First-principles data

CaNiSi2 (calcium nickel silicide) (Cmcm)
functional: r2SCAN meta-GGA
atomic volume: 17 A^3/atom

Pd2SiGe5P4 (P1)
functional: r²SCAN+D3(BJ)-ATM
atomic volume: 18 A^3/atom

ScAlCl6 (R3)
functional: DFT-LDA
atomic volume: 22 A^3/atom

AuAlS2 (gold aluminum sulfide) (P4_2/m)
functional: MACE-MPA-0 (machine-learned potential)
atomic volume: 28 A^3/atom

beryllium oxide (BeO) (P6_3/m)
functional: DFT (PBEsol)
atomic volume: 8 A^3/atom
experiment: BeO (P63mc): volume = 6.90 Å³/atom (diffraction)

Sc6As2SeS (Pm)
functional: SG4
atomic volume: 20 A^3/atom

iron(II) selenate (FeSeO4) (Pmn2_1)
functional: HSE06 hybrid DFT
remark: not the ground state
atomic volume: 12 A^3/atom

Ta3NbSn2O12 (P1)
functional: MACE-MPA-0 (machine-learned potential)
atomic volume: 13 A^3/atom